Simulation summary

## δ′-NbN (P6₃/mmc), +3% uniaxial deformation along [112̄0]
PBEsol results
atomic volume: 11 Å³/atom
observed: unstrained NbN (P63/mmc): volume 10.55 Å³/atom (diffraction)

## orthorhombic perovskite MoSrO₃ (Imma)
PBEsol results
atomic volume: 12 Å³/atom

## trigonal Al₂TeO₆ (P3̄1m), (112̄0)-plane biaxial strain: +3%
r²SCAN results
atomic volume: 10 Å³/atom

## monoclinic TaHfS₃Se (Cm)
r²SCAN+D3(BJ) results
atomic volume: 21 Å³/atom

## UReB3 (P63/mmc), +1.2% biaxial strain in the (0001) plane
PBEsol results
atomic volume: 11 Å³/atom
observed: unstrained UReB3 (P63/mmc): volume 11.40 Å³/atom (diffraction)

## monoclinic H₂MnO₂ (C2/m)
rev-vdW-DF2 results
atomic volume: 9 Å³/atom
observed: H2MnO2 (P-3m1): volume 8.20 Å³/atom (300 K, diffraction)

## monoclinic Al₃Ga₂O₈ (C2/m), -1% uniaxial deformation along [100]
PBEsol results
atomic volume: 10 Å³/atom

## AgNi (P4/mmm)
WC results
atomic volume: 14 Å³/atom

## cubic YSe (F4̄3m)
LDA results
atomic volume: 31 Å³/atom
observed: YSe (Fm-3m): volume 23.76 Å³/atom (diffraction)

## La4PtZn2Pd (Pmm2)
HSE12s results
atomic volume: 27 Å³/atom

## β-V₂O₅, (001)-plane biaxial strain: +1%
rev-vdW-DF2 results
atomic volume: 12 Å³/atom
observed: unstrained V2O5 (Pmmn): volume 12.65 Å³/atom (diffraction)

## MgMnCu2N (P4/mmm)
PBEsol results
remark: not the ground state
atomic volume: 12 Å³/atom

## monoclinic PtIr₆ (C2/m)
MS1 results
atomic volume: 14 Å³/atom

## cubic ZnNi₄Sc (F4̄3m), (001)-plane biaxial strain: +0.75%
PBEsol results
atomic volume: 12 Å³/atom

## cubic SiH₄ (I4̄3m), P = 1 GPa
r²SCAN+D3(BJ) results
atomic volume: 11 Å³/atom

## tetragonal Zn₂Ni₄CoFeC₂ (I4/mmm)
rMS-RPBEl results
atomic volume: 10 Å³/atom

## In4Al3P4Sb3 (R3m)
r²SCAN results
atomic volume: 27 Å³/atom

## trigonal Co₅Ir₂Ru₃ (P3m1)
PET-OMat-S (machine-learned potential) results
atomic volume: 13 Å³/atom

## InGaMgO4 (R3m)
MACE-MPA-0 (machine-learned potential) results
atomic volume: 12 Å³/atom

## trigonal SnPb₃Hg₂S₆ (P3m1)
PET-MAD-S 1.6 (machine-learned potential) results
atomic volume: 24 Å³/atom

## rock-salt HgSe (Fm3̄m), I4/mmm starting geometry
PBEsol results
atomic volume: 23 Å³/atom
observed: HgSe (F-43m): volume 27.98 Å³/atom (diffraction)

## orthorhombic C₂N₂Se₃ (Pnma), P = 1 GPa
rVV10 results
atomic volume: 20 Å³/atom
observed: C2N2Se3 (Pnma) at ambient pressure: volume 21.99 Å³/atom (diffraction)

## orthorhombic V₃Ta₃Ti₂ (Immm)
SG4 results
atomic volume: 16 Å³/atom

## tetragonal Pd₆SbTe₂ (I4mm)
r²SCAN+rVV10 results
atomic volume: 19 Å³/atom

## hexagonal GaBN₂ (P6̄m2)
r²SCAN+rVV10 results
atomic volume: 12 Å³/atom

## AgF2 (Cmce)
optB88-vdW results
atomic volume: 14 Å³/atom
observed: AgF2 (Pbca): volume 13.59 Å³/atom (diffraction)

## monoclinic KCsI₂O₆ (Pm)
PBEsol results
atomic volume: 18 Å³/atom

## orthorhombic Pt₃Cu₃Rh₂ (C222)
PET-OMAD-S (machine-learned potential) results
atomic volume: 13 Å³/atom

## CsCd4Bi3 (P4/mmm)
AM05 results
atomic volume: 33 Å³/atom

## trigonal Hg₂PbTe₃ (P3̄m1)
r²SCAN results
atomic volume: 30 Å³/atom

## orthorhombic Cu₂SrO₃ (Cmmm)
SevenNet-l3i5 (machine-learned potential) results
atomic volume: 14 Å³/atom

## orthorhombic Ru₆W (Immm)
r²SCAN results
atomic volume: 14 Å³/atom